Compound; Symmetry; measured; Functional; ΔEf [eV atom⁻¹]
Ti4Nb4Re4Hg3; I4/mmm, No. 139; -; DFT-r2SCAN; -0.26
LuGa3; P63/mmc; LuGa3 (Pm-3m): formation enthalpy = -209 kJ/mol (high-temperature direct synthesis calorimetry); BEEF-vdW; -0.41
Rb5AgP2; Immm; -; DFT-r2SCAN; -0.15
Ag2Pt2O7; Fd-3m, No. 227; -; DFT-r2SCAN; -0.41
LiAsO3 (lithium metaarsenate); C2/c, No. 15; -; HSEsol; -1.66
AlAs (aluminium arsenide); Pbca, No. 61; AlAs (F-43m): formation enthalpy = -27.8 kcal/mol (298 K); r²SCAN+rVV10; -0.53
Mg5(HAsO4)2(AsO4)2·10H2O; P-1, No. 2; -; DFT-HSE06; -1.48
PdHf18Sn5O48; C2, No. 5; -; B3LYP; -3.19
Mg4ZnO5; P-1, No. 2; -; DFT-r2SCAN; -2.69
LiV2Te3; P6_322, No. 182; -; r²SCAN+rVV10; -0.73
SrZn2(AsO4)2; P2_1/c, No. 14; -; DFT-r2SCAN; -1.88
Cr2TiO8; P-3m1, No. 164; -; r²SCAN+rVV10; -2.16